DFT results

| formula | space group | system | method | volume [Å³ per atom] | measured |
|---|---|---|---|---|---|
| ordered Ba0.5Sr0.5SO4 | P-3m1, #164 | - | DFT (LDA) | 16.1 | - |
| Sn4Ag3Co | P-3m1, #164 | - | r2SCAN+rVV10 | 20.9 | - |
| HfNi2Al5 | I4/mmm | -3% biaxial strain in the (001) plane | r2SCAN+rVV10 | 13.6 | - |
| NiPdFe | Cmcm, #63 | - | PET-OMat-S (machine-learned potential) | 12.2 | - |
| AlPd6Y2 | C2/m, #12 | - | SG4 | 17.4 | - |
| LuY3S4Te2 | P-1, #2 | P-1-ordered, unlike-pair fraction 43% | DFT-PBEsol | 28.7 | - |
| paraelectric barium aluminate | - | +1.2% uniaxial strain parallel to [0001] | DFT-r2SCAN | 15.0 | unstrained BaAl2O4 (P6322): volume 14.82 Å³/atom (diffraction) |
| LiBi | Pm-3m | - | DFT-PBEsol | 22.6 | - |